DFT results

With DFT-r2SCAN, we obtain for Nb3ReAu2 in P2/m an atomic volume of 17.2 A^3/atom.
With DFT-r2SCAN, we obtain for the (0001) face of Sc3Hf2Ge3 in P63/mcm an adsorption energy of the undissociated CH4 molecule with the r²SCAN meta-GGA of -0.33 eV.
Calculations on Cu2W4O13 in Cc with DFT-r2SCAN yield an atomic volume of 13.1 A^3/atom.
With DFT-r2SCAN, we obtain for Mn3Ni5 in Cmmm an average vacancy-set energy of 1.77 eV.
With DFT-r2SCAN, we obtain for Zn2Ti3Nb2N4 in R-3m a formation energy from the elements of -1.28 eV per atom.
Measurements on P2O3 (P21/m) find a volume of 16.60 Å³/atom (diffraction). With HSE06+D3, we obtain for P2O3 in P-1 an atomic volume of 13.8 A^3/atom.
With r2SCAN+rVV10, we obtain for CsHg4 in I4/mmm a bulk modulus of 24 GPa.
With DFT-r2SCAN, we obtain for ScCoSi2 in Cmcm a net magnetic moment μ of 0.00 Bohr magnetons per atom.
With DFT-r2SCAN, we obtain for TcPt3 in R-3m a ρ of 18.93 g/cm3, an energy relative to competing phases of 72 meV per atom, a cohesive energy per atom of 5.93 eV per atom and a density of states at the Fermi energy of 1.10 per eV per atom.
With the study of a defect (r2SCAN+rVV10, along one configuration coordinate), we obtain for a phosphorus dopant on a sulfur site (PS) in (C2H6)(S12) in R-3m an acceptor-related photoluminescence bandwidth (room temperature) of 0.25 eV and a Huang–Rhys parameter S of the defect center of 6.4.
Calculations on the (0 0 1) face of NaBa3Ge4 in Pmmn with DFT-r2SCAN yield a work function Φ of 3.03 eV.
With DFT-r2SCAN, we obtain for Sm2ReBC in Pnma a bulk modulus of 98 GPa.
Calculations on the (2 1 0) face of Zr2Sn in Pnma with DFT-r2SCAN yield an E_surf of 1.31 J/m2.
With the study of doping limits (r2SCAN, against HSE06's band edges), we obtain for Y2SiO4Se in Pbcm a p-type doping limit above the VBM of -0.15 eV.
Calculations on Y7Cu16BeO32 in P1 with DFT-HSE06 yield a calculated E_gap of 1.78 eV.
Calculations on SrVN2 in P4/nmm with r2SCAN+rVV10 yield a net magnetic moment μ of 0.00 Bohr magnetons per atom.
With DFT-r2SCAN, we obtain for the hydrogen interstitial (H_{i}) in rock-salt MgSe a binding energy of an extra hydrogen atom to the host lattice of -2.53 eV, a ΔV_rel(H_i) of 7.4 Å³ and a difference in total cell magnetic moment (with minus without one interstitial H atom) of 1 μB.
Calculations on Na3ScIr2Te6 in C2/m with r2SCAN+rVV10 yield an atomic volume of 26.1 A^3/atom.
With DFT-HSE06, we obtain for RbCu9HgMnSb4S13 in C2 an atomic volume of 21.5 A^3/atom.
With r2SCAN+rVV10, we obtain for NaLiTiCl6 in R-3 a bulk modulus of 22 GPa.
Calculations on AgAu2Al3O6 in C2/m with DFT-r2SCAN yield a formation energy from the elements of -2.13 eV per atom.
In the lab, NbO(PO4) (Pnma) shows a volume of 14.25 Å³/atom (diffraction). Calculations on orthorhombic NbO(PO4) with DFT-r2SCAN yield an atomic volume of 14.6 A^3/atom.
With DFT-r2SCAN, we obtain for Ba5Sr12ZnFe12N24 in P1 a ρ of 4.66 g/cm3, an energy relative to competing phases of 53 meV per atom and a cohesive energy per atom of 4.40 eV per atom.
Calculations on Ca2NiIrO6 in P21/c with r2SCAN+U yield a net magnetic moment μ of 0.00 Bohr magnetons per atom.